We ran PBE on ordered Sn0.75Si0.25O2 (Immm, no. 71) (biaxial ε_∥ = +1.5%, (001) plane) and found that its m_e* is 0.15 m_e.
We ran PBEsol on MgZnSSe (P3m1) (+1.6% uniaxial strain along [0001], other dimensions held) and found that its strain energy per atom is 1.744 meV atom⁻¹ and its longitudinal stress in uniaxial tension (+) or compression (−) is 1.670 GPa.
In experiments on unstrained BiTeBr (CdI2 type, P3m1), the band gap is 0.6 eV (approximate value). We ran HSEsol on BiTeBr (P63mc, no. 186) (using the BiTeCl cell parameters) and found that its theoretical band-gap energy is 1.44 eV.
When ZrSnSe4 (P-4m2, no. 115) is calculated with PBEsol, the E_f is -0.67 eV atom⁻¹.
When unstrained LiF (Fm-3m) is measured, the electronic permittivity is 1.91 and the refractive index is 1.39 (average index). We ran PBEsol on wurtzite LiF (P63mc) (+2% biaxial strain in the (0001) plane, other dimensions held) and found that its frequency of the lowest Γ-point optical mode (negative values denote imaginary frequencies) is 153.5 cm^-1, its relative permittivity ε_r (electronic contribution, averaged over directions) is 1.890, its isotropically averaged refractive index n(λ → ∞) is 1.375 and its birefringence (n_e − n_o) is 0.005.
We ran MACE-MPA-0 (machine-learned potential) on Ru2Ni (C2/m, no. 12) and found that its frequency of the lowest Γ-point optical mode (negative values denote imaginary frequencies) is 118.7 cm^-1.
When ordered PbSn4Se2.5Te2.5 (Cm, no. 8) (biaxial ε_∥ = -1.6%, (001) plane) is calculated with r2SCAN, the a is 31.49 Å, the cell length b is 4.322 Å, the c-axis length is 9.085 Å, the density ρ is 6.520 g/cm³, the mean distance to the closest neighbouring atom is 2.939 Å and the shortest bond length from Se to its first coordination sphere is 2.827 Å.
As measured, unstrained SiO2 (P3221) has a volume of 12.54 Å³/atom (diffraction). When SiO2 (Pna21, no. 33) ([001] axis strained uniaxially by +1.6%) is calculated with MACE-MPA-0 (machine-learned potential), the volume is 15.9 Å³/atom.
When Pb2FeTaO6 (P4/mmm, no. 123) is calculated with PBEsol (remark: not the ground state), the a is 3.947 Å, the c-axis length is 8.047 Å, the density ρ is 9.895 g/cm³, the mean distance to the closest neighbouring atom is 2.107 Å, the shortest bond length from Fe to its first coordination sphere is 1.974 Å and the longest Fe bond length in the first coordination shell is 2.043 Å.
When W2MoReS8 (P-6m2, no. 187) is calculated with GFN1-xTB (tight binding) (remark: doubtful: it relaxed to a cell whose proportions differ from the given one's by over 8%), the K_0 is 59 GPa.
Experiment gives unstrained PbO (α-PbO litharge, tetragonal, P4/nmm) a band gap of 1.92 eV. We ran HSE06 on tetragonal PbO (-1.5% biaxial strain in (001), no Poisson relaxation) and found that its theoretical band-gap energy is 1.77 eV.
When ordered Sc0.5In0.5N (R-3m, no. 166) (biaxial ε_∥ = -2%, (0001) plane) is calculated with MACE-MPA-0 (machine-learned potential), the volume is 11.8 Å³/atom.